DFT results

tetragonal AlGaNiCu (P4mm) / SevenNet-l3i5 (machine-learned potential) (remark: doubtful: it relaxed to a cell whose proportions differ from the given one's by over 8%; without LO-TO splitting) / ω<sub>max</sub>(Γ) 294 1/cm
NaBiF4 (sodium bismuth fluoride) (P4/mmm, no. 123) / LDA (remark: without LO-TO splitting) / ω<sub>max</sub>(Γ) 383 1/cm
SiSn3O8 (C2/m) / PET-OMAD-S (machine-learned potential) (remark: without LO-TO splitting) / ω<sub>max</sub>(Γ) 771 1/cm
cubic CaSrCs<sub>2</sub>Cl<sub>6</sub> (Fm-3m) / PET-MAD-S 1.6+D3(BJ) (machine-learned potential) (remark: without LO-TO splitting) / ω<sub>max</sub>(Γ) 277 1/cm
half-Heusler PdTiGe / SevenNet-0+D3(BJ) (machine-learned potential) (remark: without LO-TO splitting) / ω<sub>max</sub>(Γ) 202 1/cm
ScCu4Cd (F-43m) / PBEsol (remark: without LO-TO splitting) / ω<sub>max</sub>(Γ) 315 1/cm
tetragonal Co<sub>2</sub>LiP<sub>2</sub> (I4/mmm), in the MgCo<sub>2</sub>P<sub>2</sub> lattice / r2SCAN (remark: without LO-TO splitting) / ω<sub>max</sub>(Γ) 491 1/cm
rhombohedral Au<sub>3</sub>Pt<sub>2</sub> (R-3m), -1% (0001) biaxial strain / r2SCAN (remark: without LO-TO splitting) / ω<sub>max</sub>(Γ) 156 1/cm
LuNiF6 (R-3), on the lattice of LuRhF6 / PET-OMat-S (machine-learned potential) (remark: without LO-TO splitting) / ω<sub>max</sub>(Γ) 645 1/cm
rhombohedral Ti<sub>5</sub>Si (R32) / SevenNet-0 (machine-learned potential) (remark: without LO-TO splitting) / ω<sub>max</sub>(Γ) 333 1/cm
orthorhombic SnPbS<sub>2</sub> (Amm2) / vdW-DF-C09 (remark: without LO-TO splitting) / ω<sub>max</sub>(Γ) 248 1/cm
trigonal Pd<sub>2</sub>TiO<sub>6</sub> (P-31m), in the ZrPd<sub>2</sub>O<sub>6</sub> lattice / PBEsol (remark: without LO-TO splitting) / ω<sub>max</sub>(Γ) 604 1/cm
trigonal ZrSSe (P-3m1), in the PtSSe lattice / HSE06+D3(BJ) (remark: doubtful: it relaxed to a cell whose proportions differ from the given one's by over 8%; without LO-TO splitting) / ω<sub>max</sub>(Γ) 408 1/cm
cubic RuSr<sub>2</sub>H<sub>6</sub> (Fm-3m), +3% (001) biaxial strain / r2SCAN (remark: without LO-TO splitting) / ω<sub>max</sub>(Γ) 1770 1/cm
cubic PtRh (Pm-3m) / PBEsol (remark: without LO-TO splitting) / ω<sub>max</sub>(Γ) 174 1/cm
tetragonal Mg<sub>2</sub>PbSiBi<sub>4</sub> (I-4) / PBEsol (remark: without LO-TO splitting) / ω<sub>max</sub>(Γ) 292 1/cm
tetragonal Nb<sub>2</sub>TiN (P4/nmm) / r2SCAN (remark: without LO-TO splitting) / ω<sub>max</sub>(Γ) 616 1/cm
tetragonal WCaS<sub>4</sub> (I4<sub>1</sub>/a) / PBEsol (remark: without LO-TO splitting) / ω<sub>max</sub>(Γ) 469 1/cm
BN (F-43m), +1.5% shear strain between [110] and [001] / SevenNet-l3i5 (machine-learned potential) (remark: without LO-TO splitting) / ω<sub>max</sub>(Γ) 820 1/cm; vs expt.: unstrained BN (zinc blende (cubic), F-43m): highest zone-centre phonon = 1056 cm⁻¹ (Raman scattering)
hexagonal TiBaAs<sub>2</sub> (P6<sub>3</sub>/mmc), +2.4% (0001) biaxial strain / r2SCAN (remark: without LO-TO splitting) / ω<sub>max</sub>(Γ) 243 1/cm
orthorhombic Fe<sub>2</sub>MnGe<sub>3</sub> (Cmmm) / HSE06 (remark: doubtful; without LO-TO splitting) / ω<sub>max</sub>(Γ) 311 1/cm
tetragonal AlCoPtTa (P4mm) / PET-OMat-S (machine-learned potential) (remark: without LO-TO splitting) / ω<sub>max</sub>(Γ) 343 1/cm
Nb2Cu (Fmmm) / r2SCAN (remark: without LO-TO splitting) / ω<sub>max</sub>(Γ) 211 1/cm
tetragonal AgBO<sub>2</sub> (I-42d) / PBEsol (remark: without LO-TO splitting) / ω<sub>max</sub>(Γ) 943 1/cm